Calculated properties

Q: What does LDA give for a two-dimensional (2D) nanosheet of Sb2S3 (space group R-3m, #166) (3-layer-thick film)?
A: The theoretical Eg^dir is 0.299 eV.
Experiment gives bulk Sb2S3 (Pnma) a smallest direct gap of 1.72 eV (single crystal, direct, optical absorption).

Q: What does HSE06@PBE give for In2AlN3(010) (space group Imm2, #44) (slab thickness = 10.2 Å)?
A: The theoretical Eg^dir is 1.690 eV.

Task: estimate the r2SCAN result for HfTiO4 (space group C2/m, #12).
Answer: theoretical Eg^dir 3.815 eV

Q: What does HSE06@PBE give for the (100) surface of GeSiN2O (space group P21) (19.2 Å film)?
A: The theoretical Eg^dir is 4.566 eV.

Q: What does HSE06@PBE give for BeZnSe2(110) (space group I-42d, #122) (slab thickness = 7.8 Å)?
A: The theoretical Eg^dir is 3.589 eV.

Q: What does PBE0@PBE give for rock-salt TlI(110) (slab thickness = 7.6 Å)?
A: The theoretical Eg^dir is 3.471 eV.
Experimentally, bulk TlI (Cmcm) has a band gap of 2.79 eV.

Q: What does HSE06@PBE give for a two-dimensional (2D) nanosheet of CdP2SnS6 (space group R-3, #148) (2-layer-thick film)?
A: The theoretical Eg^dir is 2.446 eV.

Q: What does PBE+D3(BJ) give for a two-dimensional (2D) nanosheet of alpha-SnO (space group P4/nmm, #129) (3-layer-thick film)?
A: The theoretical Eg^dir is 1.911 eV.
Measurements on bulk SnO (P4/nmm) find a smallest direct gap of 2.5 eV.

Q: What does PBE give for a (110)-oriented film of AlAs (~10 Å thick, outermost As replaced by Sb)?
A: The theoretical Eg^dir is 1.045 eV.

Q: What does PBEsol give for CdHgTe2(11-20) (space group R3m, #160) (slab thickness = 6.9 Å)?
A: The theoretical Eg^dir is 1.034 eV.

Q: What does HSE06@PBE give for the (001) surface of HfZrO4 (space group P21) (15.6 Å film)?
A: The theoretical Eg^dir is 4.450 eV.

Q: What does HSE06@PBE give for Ca2PbO4(010) (space group Pbam, #55) (slab thickness = 14.6 Å)?
A: The theoretical Eg^dir is 3.033 eV.

Task: estimate the WC result for In2SeS (space group R3m, #160).
Answer: theoretical Eg^dir 0.465 eV

Q: What does HSE06@PBE give for PbSnO2 (space group P21/m, #11)?
A: The theoretical Eg^dir is 2.507 eV.

Task: estimate the HSE06 result for the (110) surface of Cu4OSe (space group P-43m) (6.6 Å film).
Answer: theoretical Eg^dir 1.909 eV

Task: estimate the PBE result for a (100) slab of sellaite (MgF2) (slab thickness = 11.7 Å).
Answer: theoretical Eg^dir 6.510 eV
Experiment gives bulk MgF2 (P42/mnm) a band gap of 12.4 eV (reflectance).